Computed values

| compound | symmetry | functional | mean atomic volume [Å³/atom] | expt. |
|---|---|---|---|---|
| HNdTe | No. 129 | r2SCAN+rVV10 | 21.2 | - |
| SnTa2W9 | No. 139 | DFT-r2SCAN | 17.0 | - |
| O8TlV3 | No. 11 | DFT-r2SCAN | 13.7 | volume = 13.55 Å³/atom (diffraction) |
| Al3MoSiV | No. 5 | DFT-r2SCAN | 14.6 | - |
| SrFeO4 | P21/c | DFT-r2SCAN | 14.1 | - |
| CuN12W8 | No. 149 | DFT-r2SCAN | 10.6 | - |
| B2GaMn2 | No. 65 | DFT-r2SCAN | 9.9 | - |
| CaCoPt5Sb | No. 123 | DFT-r2SCAN | 16.2 | - |
| yttrium scandate (YScO3) | No. 62 | DFT-r2SCAN | 12.3 | - |
| tin monoselenide (SnSe) | No. 62 | HSE06+D3 | 25.1 | SnSe (Fm-3m): volume = 27.27 Å³/atom (diffraction) |
| Ge5Y2 | No. 71 | DFT-r2SCAN | 21.0 | - |
| Cd(OH)F | R3m | r2SCAN+D4 | 12.7 | - |